Simulation summary

Li4AgInSn2 in R-3m
functional: PET-OMat-S (machine-learned potential)
compression modulus: 37 GPa

Ca2LaRuO6 in R-3
functional: PBEsol
remark: not the ground state
compression modulus: 128 GPa

tetragonal NbRu
functional: PET-OMat-S (machine-learned potential)
compression modulus: 225 GPa

MgZn4O5 in P63mc
functional: MACE-MPA-0 (machine-learned potential)
compression modulus: 129 GPa

Mg3Ag2Te4 in P-43m
functional: PBEsol
compression modulus: 41 GPa

Al3P2As in Imm2
functional: PBE
compression modulus: 77 GPa

SnSi3 in P-4m2, on the lattice of GeSi3
functional: PBEsol
compression modulus: 123 GPa

MgCdTe2 in P3m1
functional: PET-OMAD-S (machine-learned potential)
compression modulus: 37 GPa

Ir2PtRuSi4 in Pm
functional: SevenNet-l3i5 (machine-learned potential)
compression modulus: 197 GPa

Sn2Ge7Pb3 in P3m1
functional: MACE-MPA-0 (machine-learned potential)
compression modulus: 43 GPa

mercury(II) sulfide in P63mc, initialized in form 2 of P63mc
functional: r2SCAN
compression modulus: 58 GPa
experiment: HgS (cinnabar, P3121): bulk modulus 19.4 GPa (powder, compressibility data)

TiAs in Fm-3m
functional: PBEsol
compression modulus: 128 GPa